HSE06+D3(BJ) run on TeOF2 [P1] (remark: without LO-TO splitting) finished: top zone-centre optical mode = 821 cm-1
TM run on GaHf4PC2 [P-6m2] finished: ΔEf = -1.03 eV atom⁻¹
DFT-PBEsol run on Hf3S2Se3Te [Cm] (remark: doubtful: the gap is so narrow that the bands may be crossed or inverted) finished: calculated band gap = 0.11 eV
PET-OMAD-S (machine-learned potential) run on AlGa2Tl2N5 [R3m] (remark: without LO-TO splitting) finished: top zone-centre optical mode = 727 cm-1
PET-OMat-S (machine-learned potential) run on Mn3Nb2Sc [P4/mmm] (remark: without LO-TO splitting) finished: top zone-centre optical mode = 254 cm-1
OFR2 run on RbFeSe2 [I-4m2] (remark: not the ground state; doubtful: it includes the strain energy of another functional's geometry) finished: ΔEf = -0.54 eV atom⁻¹
DFT-HSE06 run on AgKSe [P4/nmm] finished: volume = 26.5 Å3/atom [lab value: volume 25.84 Å³/atom (diffraction)]
HSE12 run on Al4SrBaS4Se4 [C222], pressure: 4 GPa finished: calculated minimum vertical band gap = 4.604 eV
DFT-PBEsol run on ZnMgSe2 [I-42d] (remark: without LO-TO splitting) finished: top zone-centre optical mode = 291 cm-1
RPA@r2SCAN run on BiAuBa2 [Fm-3m] finished: ΔEf = -1.01 eV atom⁻¹
DFT-PBEsol run on MoSc2O6 [I-42m] finished: ΔEf = -2.86 eV atom⁻¹
DFT-r2SCAN run on Na2HOBr [P2_1/m] finished: maximum zone-centre vibrational frequency of the computational cell = 3765 cm-1
WC run on NiAs-type barium monoxide [P6_3/mmc], uniaxial [1-100] strain of +2.4%, laterally clamped (remark: without LO-TO splitting) finished: top zone-centre optical mode = 418 cm-1 [lab value: unstrained BaO (Fm-3m): highest zone-centre phonon 146 cm⁻¹ (infrared TO mode)]
DFT-HSE06 run on Mg4SSe3 [Pm-3m], -1.5% uniaxial strain along [001], other dimensions held finished: calculated band gap = 2.80 eV
MACE-MPA-0 (machine-learned potential) run on Cu2Ir3La [P6/mmm] finished: min. optical phonon freq. at Γ (imag. as negative) = 54.30 cm-1
DFT-PBEsol run on B3 zinc(II) oxide finished: lattice constant a = 4.559 Å, density ρ = 5.706 g cm⁻³, mean NN distance = 1.974 Å, minimum distance from Zn to any other atom = 1.974 Å [lab value: a = 4.47 Å (zinc-blende); ZnO (P63mc): density 5.61 g/cm³ (bulk)]